Simulation summary

According to TASK, Mg2AgAlTe4 (I-42m) has a directionally averaged hole effective mass (harmonic mean) of 0.710 m₀.

According to r²SCAN, tetragonal MoNi3 (I4/mmm) (keeping the MoPt3 lattice) has a calculated band-gap energy of 0.00 eV.

At the GGA-PBEsol level, Ta4NiIr7 (C2/m) (-1% biaxial strain in the (001) plane) shows a lowest optical-branch frequency at the BZ center (negative for an imaginary mode) of 61.87 cm-1.

At the BEEF-vdW level, perovskite KTaO3 (input structure in space group P4mm) (remark: doubtful: the cell's symmetry or starting geometry may have kept it from a lower structure) shows an atomic volume of 13.2 Å^3/atom. In the lab, KTaO3 (Pm-3m) shows a volume of 12.69 Å³/atom (298 K, diffraction).